First-principles data

Formula & Space group & Case & Theory & Remark & Result & experimental value \\
\hline
Zr$_2$MoTc & Fm$\bar{3}$m & - & DFT-PBEsol & - & bulk modulus 176 GPa & - \\
MgCoIrS4 & Imma & - & DFT (r2SCAN) & - & V/N 18 Å³/atom & - \\
B1 ThC & - & - & DFT (r2SCAN) & - & E$_f$ -0.4 eV per atom & formation enthalpy -0.6418 eV/atom (298 K, standard enthalpy of formation) \\
ZnGaAsS & R3m & - & DFT (r2SCAN) & - & density 4.73 g/cc; formation energy with respect to competing phases 40 meV atom⁻¹; E$_{coh}$ 3.21 eV per atom & - \\
TlPb$_6$NiSbSi$_6$O$_{21}$ & R$\bar{3}$ & - & DFT (r2SCAN) & the magnetic order is undecided & net magnetic moment μ 0.1 μB/atom & - \\
Ta$_5$As$_4$ (120) surface & I4/m & - & DFT (r2SCAN) & - & specific surface energy 1.4 J/m² & - \\
Zn$_2$Pt$_2$SnO$_8$ & C2/m & - & hybrid DFT (HSE06) & - & calculated smallest direct gap 2.90 eV & - \\
Sr$_2$Bi$_2$O$_5$ & Pnma & - & DFT (r2SCAN) & - & V/N 19 Å³/atom & - \\
AgTe3 & R-3m & - & r2SCAN+rVV10 & - & V/N 28 Å³/atom & AgTe3 (R3m): volume 28.44 Å³/atom (diffraction) \\
CaNb$_2$O$_6$ (10$\bar{1}$) surface & C2/m & - & r2SCAN+U & - & E$_{vac}$ − E$_{VBM}$ 7.0 eV & - \\
ScAlO$_3$ & C2/m & - & DFT (r2SCAN) & - & V/N 11 Å³/atom & ScAlO3 (Pnma): volume 9.30 Å³/atom (293 K, diffraction) \\
ZnCo$_2$O$_4$ & P4$_1$22 & - & DFT (r2SCAN) & - & net magnetic moment μ 0.0 μB/atom & - \\
CdZn$_5$Se$_3$S$_3$ & Pmm2 & - & HSE06, with r2SCAN's spin-orbit correction & - & calculated band gap energy E$_g$ of the photodiode material 2.35 eV & - \\
ordered CdSe$_{0.25}$S$_{0.75}$ & Pmn2$_1$ & - & hybrid DFT (HSE06) & - & calculated energy gap 2.0 eV & - \\
ZnSb$_2$ & P4$_1$2$_1$2 & temperature: 600, bands: hse06, doping: 19 & Boltzmann transport at a constant relaxation time (r2SCAN's bands fitted to HSE06's, with spin-orbit coupling) & - & thermopower at 600 K for 10¹⁹ cm⁻³ hole doping within the constant scattering time approximation 366 μV/K; conductivity mass of holes (p = 10¹⁹ cm⁻³, T = 600 K) 0.83 m0; hole Fermi-surface complexity factor (carrier density 10¹⁹ cm⁻³, T = 600 K) 1.0; maximum p-type power factor at 600 K (τ = 10 fs) 11.6 μW/(cm K²); maximum p-type power factor along the best axis at 600 K (τ = 10 fs) 15.1 μW/(cm K²); thermoelectric power factor (PF) anisotropy ratio, best/worst axis, with hole doping optimised for the best axis (T = 600 K) 3.3 & - \\
SbICl$_2$ & Pnma & - & r2SCAN+D3 & - & lattice energy (E$_{latt}$) 78.7 kJ/mol; non-dispersion-corrected lattice energy 38.2 kJ/mol & - \\
YTiWO5N & Pna21 & - & HSEsol & - & calculated smallest direct gap 3.72 eV; density 6.71 g/cc; formation energy with respect to competing phases 63 meV atom⁻¹ & - \\
TiVTc2 & P4/mmm & - & linear response in r2SCAN & - & λ 0.41 & - \\
RbCu$_2$I$_3$ & Cmcm & - & r2SCAN+rVV10 & - & calculated energy gap 2.6 eV & - \\
MgHg$_2$ZnTe$_4$ & I$\bar{4}$2m & temperature: 600, bands: hse06, carriers: holes, doping: 19 & AMSET without the carriers' screening of phonons (r2SCAN's bands fitted to HSE06's, with spin-orbit coupling) & - & p-type carrier mobility at 600 K computed with AMSET 19 cm²/Vs; second-best-axis μ$_p$ at 600 K computed with AMSET 19 cm²/Vs; relative contribution of polar optical phonons to hole scattering in the pure crystal at 600 K 97 %; hole POP scattering rate at 600 K (undoped crystal) 155.3 per ps; hole drift mobility μ computed using AMSET at a carrier density of 10¹⁹ cm⁻³ and 600 K 17 cm²/Vs; hole conductivity σ$_p$ from AMSET (10¹⁹ holes/cm³, 600 K) 28 S/cm & - \\
NaAu$_2$Tl (10$\bar{1}$1) surface & P6$_3$/mmc & - & DFT (r2SCAN) & - & vacuum work function 3.2 eV & - \\
LiHoMgWN$_4$ & Pc & - & DD-r2SCANH & 4f levels left out & calculated energy gap 4.4 eV & - \\
BaZn$_2$(AsO$_4$)$_2$ & R$\bar{3}$ & - & DFT (r2SCAN) & - & V/N 13 Å³/atom & BaZn2(AsO4)2 (P21/c): volume 15.90 Å³/atom (diffraction) \\
LiZr$_2$RhIrCuSn$_2$ & R3m & - & hybrid DFT (HSE06) & - & calculated energy gap 0.7 eV & - \\
GaN & Pm$\bar{3}$n & - & DFT (r2SCAN) & - & bulk modulus 157 GPa & GaN (wurtzite, P63mc): bulk modulus 187 GPa (bulk material, high-pressure X-ray diffraction) \\
Al$_4$Zr$_3$O$_{12}$ & P4/nbm & - & DFT (r2SCAN) & - & calculated energy gap 4.0 eV & - \\
K4PbGe3 & P-43n & temperature: 300 & Boltzmann equation in r2SCAN & - & BTE-calculated mean phonon thermal conductivity κ$_{ph}$ at room temperature using the r²SCAN functional 0.28 W/m·K; lattice thermal conductivity along the least conductive direction at room temperature (BTE, r2SCAN) 0.28 W/m·K; highest-to-lowest directional ratio of lattice thermal conductivity κ$_l$ at room temperature obtained by solving the BTE with r2SCAN force constants 1.00; mean relative phonon linewidth at room temperature (r2SCAN) 5.7 %; proportion of the phonon thermal conductivity due to interband tunnelling at room temperature in r2SCAN 48 % & - \\
TiP2O7 & Fdd2 & - & r2SCAN+rVV10 & - & net magnetic moment μ 0.0 μB/atom & - \\
CuCd$_2$GaTe$_4$ & I$\bar{4}$2m & temperature: 300 & Boltzmann equation in PET-MAD, on a structure that the potential relaxed and DFT didn't & - & average lattice thermal conductivity at room temperature from the Boltzmann transport equation with a machine-learned potential 4.87 W/m·K; lattice thermal conductivity along the most conductive direction at room temperature from the Boltzmann transport equation with a machine-learned potential 5.03 W/m·K; smallest eigenvalue of κ$_{lat}$ (ML potential, phonon BTE, T = 300 K) 4.55 W/m·K; κ$_L$,max/κ$_L$,min at room temperature (MLIP, BTE) 1.10; mean phonon thermal conductivity κ$_{ph}$ at room temperature for isotopically pure material (Boltzmann transport, machine-learned force field) 4.94 W/m·K; mean relative phonon linewidth at room temperature (BTE, machine-learning potential) 1.58 % & - \\
CsGaP2 & P21/c & - & AMSET without the carriers' screening of phonons (r2SCAN's bands fitted to HSE06's, with spin-orbit coupling) & - & relative contribution of polar optical phonons to hole scattering in the pure crystal at 900 K 84 %; thermoelectric power factor (PF) anisotropy ratio, best/worst axis, with hole doping optimized for the best axis (AMSET, T = 900 K) 26.8; AMSET best-axis power factor S²σ at optimal hole doping at 900 K 14.9 μW/(cm K²); hole conductivity σ$_p$ from AMSET (10¹⁹ holes/cm³, 900 K) 2 S/cm; hole drift mobility μ computed using AMSET at a carrier density of 10¹⁹ cm⁻³ and 900 K 1 cm²/Vs & - \\
Y2Ta3Ge4 & P21/c & - & r2SCAN with the coupling to phonons & - & linear specific heat coefficient at the r2SCAN level 11.55 mJ/(mol K²) & - \\
KHgI3 & Pna21 & - & HSE06 with spin-orbit coupling & - & coefficient of the k-linear term in the conduction-band-edge spin splitting calculated with HSE06 0.17 eV Å; overall uniaxial spin fraction at the conduction band minimum in HSE06 97 %; E$_g$^dir − E$_g$ (HSE06+SOC) 0.00 eV; overall single-axis fraction of the VBM spin texture (HSE06) 58 %; valley splitting Δ$_v$ of the valence band edge at the HSE06 level 0.000 meV & - \\